DFT results

pyrite-type platinum diphosphide [Pa-3, No. 205] (-1.5% biaxial strain in the (001) plane) was studied in GGA-PBEsol, where its V/N equals 15.0 Å^3/atom. In the lab, unstrained PtP2 (Pa-3) shows a volume of 15.40 Å³/atom (diffraction).
SnSiO4 [P321] was studied in GGA-PBEsol, where its V/N equals 19.5 Å^3/atom.
monoclinic In3PAsSb [Cm, No. 8] was studied in GGA-PBE, where its V/N equals 30.9 Å^3/atom.
tetragonal BiBaO2Br [I4mm, No. 107] (+1% uniaxial strain along [110]) was studied in GGA-PBEsol, where its V/N equals 22.4 Å^3/atom.
tetragonal Sn2PbBaO6 [P4/mmm, No. 123] was studied in GGA-PBEsol, where its V/N equals 13.8 Å^3/atom.
tetragonal In3SbP2 [I-4m2, No. 119] (-1.5% biaxial strain in the (110) plane) was studied in WC, where its V/N equals 28.3 Å^3/atom.
Within GGA-PBEsol, CdMg3S2Te2 [Cmm2] is found to have a V/N of 27.9 Å^3/atom.
Ba2NbSnO6 [P4/mmm] (at 10 GPa) was studied in GGA-PBE, where its V/N equals 13.7 Å^3/atom.
monoclinic Ti3ZrSi4 [Pm, No. 6] (-3.6% uniaxial strain along [100]) was studied in PET-OMAD-S (machine-learned potential), where its V/N equals 15.0 Å^3/atom.
Within MEAM (force field), orthorhombic NiCo3Fe4 [Cmmm, No. 65] (-0.5% biaxial strain in the (001) plane) is found to have a V/N of 11.5 Å^3/atom.
trigonal Ni3Pt2Ge2Si3 [P3m1, No. 156] (at 3 GPa) was studied in PET-OMat-S (machine-learned potential), where its V/N equals 15.1 Å^3/atom.
monoclinic Ti2ZrPb3O9 [Pm, No. 6] (-1.5% uniaxial strain along [010]) was studied in MACE-MPA-0+D3(BJ) (machine-learned potential), where its V/N equals 13.6 Å^3/atom.
Within GGA-PBEsol, hexagonal PbZnSc4 [P-6m2, No. 187] is found to have a V/N of 21.5 Å^3/atom.
NdAuOS [P4/nmm] was studied in MACE-MPA-0 (machine-learned potential), where its V/N equals 17.7 Å^3/atom.
Within GGA-PBE, tetragonal TiHfPb2O6 [I4/m, No. 87] is found to have a V/N of 13.3 Å^3/atom.
LaPtSn [F-43m] was studied in r²SCAN, where its V/N equals 27.0 Å^3/atom. Experiment gives LaPtSn (Pnma) a volume of 23.63 Å³/atom (diffraction).